Simulation summary

- AuCuAl₂(100) slab (space group #11), 18.6 Å film: DFT (LDA) work function 4.69 eV
- rhombohedral germanium selenide (space group #160), neutral Cuᵢ center, 32-atom cell: rev-vdW-DF2 calculated gap between filled and empty levels 0.000 eV
- Mg₂CdZn₂S₅(112̄0) slab (space group #160), 7.9 Å film: DFT-PBEsol ionization potential 6.12 eV
- antifluorite lithium telluride: DFT-PBEsol volume 22.5 Å³ per atom [lab value: volume 22.93 Å³/atom (diffraction)]
- CdZrCSe (space group #156), Ti_Zr center, 1 in 9: DFT-PBE lattice constant a 4.024 Å, lattice constant c 6.596 Å, mean distance from the doped site to its nearest neighbour 1.812 Å, change in volume per atom -0.806 %
- InBAs₂(112̄0) slab (space group #156), 3.8 Å film: DFT-PBEsol ionization potential 5.21 eV
- ZrMoTeO8 (space group P3m1), sheet, 1 layer: PBE+D3(BJ) (remark: doubtful) electron affinity 5.76 eV
- Ta₂NbVO₁₀ (space group #6): DFT-PBE volume 16.6 Å³ per atom
- alpha-quartz silica (space group #154): HSE06@PBE calculated band gap 7.69 eV [lab value: band gap 9.0 eV (quartz, approximate)]
- Na2S3 (space group Cmc21): r2SCAN+rVV10 volume 20.6 Å³ per atom
- SnGeO₂ (space group #129), neutral Liᵢ center, 32-atom cell: rVV10 largest shift of a host atom 0.168 Å
- LiAuI₄ (space group #14), 2D form, 2 layers: HSE06@PBE calculated smallest direct gap 1.348 eV
- Co₂HfSi₂ (space group #139), As_Si center, 1 in 10: DFT-PBEsol substitution energy 0.71 eV
- W₂MoSi₆ (space group #69): DFT-PBE energy of formation -0.39 eV per atom
- vacancy-ordered double perovskite cesium hexabromostannate(111) slab, 18.7 Å film: HSE06@PBE calculated band gap 2.53 eV
- Al2S3 (space group R-3c), (0001) surface, 10.9 Å film: DFT-r2SCAN ionization potential 7.34 eV
- A-type lanthanum oxide(0001) slab, 6.2 Å film: r2SCAN+D3(BJ)-ATM electron affinity 1.39 eV [lab value: La2O3 (P-3m1): electron affinity 1.9 eV]
- HZO(100) slab (space group #59), 5.3 Å film: DFT-PBE electron affinity 2.07 eV
- Heusler MnNi₂Sb(110) slab (space group #225), 4.2 Å film: DFT-PBE net moment 1.19 μB per atom
- WMoSe2Te2 (space group Pm), sheet, 1 layer: DFT-PBEsol ionization potential 4.96 eV
- HgZnS₂(112̄0) slab (space group #156), 5.9 Å film: PET-OMat-S (machine-learned potential) surface energy 0.21 J/m²
- ScInAl₂N₄ (space group #10): WC calculated widest gap near the Fermi level 1.866 eV, calculated gap between filled and empty levels 1.866 eV
- Zn2SSe (space group R3m), As substituting for S, 1 in 7: PET-OMat-S (machine-learned potential) substitution energy 1.91 eV
- monoclinic cobalt monogermanide(100) slab, 5.7 Å film: PET-OMat-S (machine-learned potential) surface energy 1.66 J/m²
- Co₄SiV (space group #26): PET-OMat-S (machine-learned potential) bulk modulus 217 GPa
- ZnAl₂ (space group #164), under -3% of biaxial strain in the (0001) plane ({111} on the underlying cubic axes): LAK (remark: doubtful) density of states within about 0.4 eV of the Fermi level 0.302 states/eV per atom
- α-zirconium nitride iodide, 2D form, 1 layer: PBE+D3(BJ) mean electron mass 0.28 electron masses
- YAlN₂ (space group #166), Hg_Y center, 1 in 7: WC net spin moment of the cell 0.991 μB, largest spin moment on one atom 0.105 μB
- orthorhombic tungsten phosphide(100) slab, 8.5 Å film: vdW-DF-C09 density of states within about 0.2 eV of the Fermi level 0.537 states/eV per atom
- InAlPAs (space group #160), Zn_In center, 1 in 7: DFT (LDA) lattice constant a 4.001 Å, lattice constant c 19.98 Å, mean distance from the doped site to its 4 nearest neighbours 2.373 Å, change in volume per atom -2.109 %
- Rb2O (space group R-3m), (10-11) surface, 7.3 Å film: DFT-PBE mean distance to the nearest neighbour 2.678 Å, distance between the film's outermost nuclei 5.830 Å, shortest distance between two atoms 2.662 Å
- In₂CTe (space group #160): PET-MAD-S 1.6 (machine-learned potential) shear modulus (Hill average) 26.72 GPa, Young's modulus (Hill average) 69.18 GPa, elastic constant C11 113.0 GPa, elastic constant C12 33.31 GPa, elastic constant C13 28.63 GPa, elastic constant C33 99.49 GPa